Q: What does DFT (r2SCAN) give for dipotassium hexafluorotitanate [P-3m1] (strained +4.5% in shear between [11-20] and [1-100]) (remark: doubtful)?
A: The direction-averaged hole mass mh (harmonic mean) is 5.487 m₀.

Task: estimate the MACE-MPA-0 (machine-learned potential) result for SnWO5 [Pmc21] (+2% uniaxial strain along [001]).
Answer: mean atomic volume 18 A^3/atom

Q: What does DFT (PBEsol) give for SiGe [C2/c]?
A: The formation energy per atom is 0.0 eV/atom.

Q: What does DFT (PBEsol) give for WMo [Cmmm] (remark: doubtful: it includes the strain energy of another functional's geometry)?
A: The energy per atom referenced to the P4/mmm structure is 1.96 meV atom⁻¹.

Q: What does MACE-MPA-0 (machine-learned potential) give for CoPdGe2 [P21]?
A: The mean atomic volume is 14 A^3/atom.

Q: What does DFT (PBE) give for hexagonal NiSe [P63/mmc] (remark: doubtful)?
A: The ħω_p,ab is 4.619 eV and the in-plane ρ0 × λ (⊥ c) is 10.94 10⁻¹⁶ Ω m².

Task: estimate the DFT (r2SCAN) result for Pb2CGe [P3m1] (at 8 GPa).
Answer: DOS within ~0.2 eV of EF 0.292 states/eV per atom

Task: estimate the MACE-MPA-0 (machine-learned potential) result for Pt2Co21B6 [Fm-3m] (remark: without LO-TO splitting).
Answer: highest Γ-point phonon frequency 557 cm-1

Q: What does DFT (PBE) give for scandium orthoniobate [P21]?
A: The theoretical smallest valence-to-conduction band gap at the same k-point is 2.768 eV.
In experiments on ScNbO4 (monoclinic wolframite-type, P2/c), the band gap is 4.8 eV (powder, UV-vis diffuse reflectance).

Task: estimate the DFT (PBEsol) result for Mg2CdZn5Se8 [R3m] (-2% biaxial strain in the (0001) plane).
Answer: theoretical smallest valence-to-conduction band gap at the same k-point 1.027 eV

Task: estimate the PBE0@PBE result for gallium monosulfide [R3m] (under uniaxial strain of +3.6% in the [0001] direction, other dimensions fixed).
Answer: theoretical bandgap energy 3.2 eV
When GaS (3-layer polytype, R3m) is measured, the band gap is 2.53 eV (nanostructure, optical).

Q: What does rev-vdW-DF2 give for Zr3S4Se2 [P3m1]?
A: The formation energy per atom is -1.6 eV/atom.

Task: estimate the PET-OMat-S (machine-learned potential) result for LiAuCuTl [F-43m].
Answer: modulus of rigidity (Hill average) 17.19 GPa, Young's modulus E in the Hill approximation 47.39 GPa, C11 72.37 GPa, C12 61.36 GPa, C44 35.05 GPa and Poisson's ratio (Voigt–Reuss–Hill average) 0.379

Task: estimate the DFT (PBEsol) result for Ba4FeNiO8 [Pc] (remark: doubtful: it includes the strain energy of another functional's geometry).
Answer: formation energy per atom -2.2 eV/atom

Q: What does vdW-DF-C09 give for 1T-titanium(IV) selenide [P-3m1] (at 1 GPa)?
A: The mean atomic volume is 21 A^3/atom.
In experiments on TiSe2 (P-3m1) at ambient pressure, the volume is 21.80 Å³/atom (diffraction).

Task: estimate the DFT (PBEsol) result for TiTa [P3m1].
Answer: formation energy per atom 0.2 eV/atom